First-principles data

Calculations on Li$_{2}$Cu$_{2}$F$_{7}$ [No. 9] with DFT (r2SCAN) yield a total magnetic moment per atom of 0.00 μB per atom.

Calculations on BeAlB [No. 216] with r²SCAN+rVV10 yield a theoretical density of 2.57 g/cm3, an energy relative to competing phases of -31 meV atom⁻¹ and a cohesive energy of the solid of 4.73 eV per atom.

Calculations on AgTi$_{2}$S$_{4}$ [No. 12] with DFT (r2SCAN) (remark: the magnetic order is undecided) yield a total magnetic moment per atom of 0.08 μB per atom.

Calculations on CeNiC$_{2}$ [No. 9] (without spin polarization) with DFT (r2SCAN) yield a V/N of 12.8 Å³ per atom.

Calculations on Nd$_{2}$Os$_{3}$Si$_{3}$ [No. 129] (without spin polarization) with DFT (r2SCAN) yield a formation energy of -0.73 eV per atom.

Calculations on NaCo2Ge2 [I4/mmm] with DFT (r2SCAN) yield a theoretical density of 6.12 g/cm3, an energy relative to competing phases of 67 meV atom⁻¹, a cohesive energy of the solid of 3.72 eV per atom and a total density of states (TDOS) at E$_{F}$ of 0.40 per eV per atom.

Calculations on CuCo(CO$_{3}$)$_{2}$ [No. 2] with DFT (r2SCAN) yield a largest site-resolved magnetic moment of 2.53 Bohr magnetons and a magnetization of 0.25 T.

Calculations on IrGe2 [Fm-3m] with DFT (r2SCAN) yield a V/N of 17.3 Å³ per atom.

With DFT (PBE), we obtain for orthorhombic NaBrO₄ [No. 63] a calculated minimum direct energy gap of 3.39 eV.

With r²SCAN with spin-orbit coupling, we obtain for K$_{2}$Pd$_{3}$Te$_{4}$ [No. 69] a valence-band-edge spin splitting calculated with r²SCAN of 0.000 meV, a Rashba spin-orbit coupling strength at the top of the valence band in r2SCAN of 0.00 eV Å, a conduction-band-edge spin splitting calculated with r²SCAN of 0.000 meV, a Rashba parameter at the conduction band minimum (r2SCAN) of 0.00 eV Å and a valence-band-edge valley splitting calculated with r²SCAN of 0.000 meV.

Calculations on CsAg$_{2}$As [No. 129] with DFT (r2SCAN) yield a shear elastic modulus of 10 GPa and a modulus of elasticity in tension of 25 GPa.

With DFT (r2SCAN), we obtain for ScBe$_{2}$CN [No. 156] a theoretical density of 3.41 g/cm3 and a cohesive energy of the solid of 5.76 eV per atom.

Calculations on LiCd2AlS4 [I-42m] with DFT (r2SCAN) yield a high-frequency dielectric constant ε$_{∞}$ (r2SCAN) of 4.68.

With r²SCAN+rVV10, we obtain for NiC$_{2}$N$_{2}$H$_{8}$(C$_{2}$O$_{4}$) [No. 12] a current spin polarization along the optimal direction of 0.0 %, a maximum altermagnetic splitting ΔE$_{max}$ of 0.00 eV and a mean altermagnetic spin-splitting energy ⟨ΔE⟩ of 0.000 eV.

Calculations on CaBe5N4 [I-4] with DFT (PBE) yield a V/N of 7.8 Å³ per atom.

With DFT (r2SCAN), we obtain for Mn$_{2}$FeBe$_{3}$ [No. 166] a calculated energy gap of 0.00 eV.

When NaYbS2 (R-3m) is measured, the volume is 21.68 Å³/atom (293 K, diffraction). Calculations on NaYbS2 [R-3m] with DFT (r2SCAN) yield a V/N of 22.0 Å³ per atom.

Calculations on BeAl$_{2}$S$_{4}$ [No. 121] with DFT (r2SCAN) yield a total magnetic moment per atom of 0.00 μB per atom.

With DFT (r2SCAN), we obtain for K$_{2}$NbS$_{3}$ [No. 12] a weight loss as sulfur in the first decomposition step of 6.0 %.

Calculations on Sr3Pd2 [P-3m1] with DFT (r2SCAN) yield a formation energy of -0.47 eV per atom.

Experimentally, NaZnSb (P4/nmm) has a volume of 24.61 Å³/atom (diffraction). With DFT (PBE), we obtain for NaZnSb [No. 186] a V/N of 23.4 Å³ per atom.

When BPO4 (tetragonal I-4) is measured, the electronic permittivity is 2.7 (single crystal, in the basal plane, 300 K, FTIR reflectivity). Calculations on quartz-type BPO4 [P3121] with DFT (r2SCAN) yield a high-frequency dielectric constant ε$_{∞}$ (r2SCAN) of 2.69.

Calculations on ordered PdBr$_{0.4}$Cl$_{1.6}$ [No. 2] with r²SCAN+rVV10 yield a formation energy of -0.64 eV per atom.

With DFT (r2SCAN), we obtain for MgMn$_{6}$Ge$_{6}$ [No. 65] a theoretical density of 6.69 g/cm3, an energy relative to competing phases of 57 meV atom⁻¹, a cohesive energy of the solid of 3.54 eV per atom and a total density of states (TDOS) at E$_{F}$ of 0.37 per eV per atom.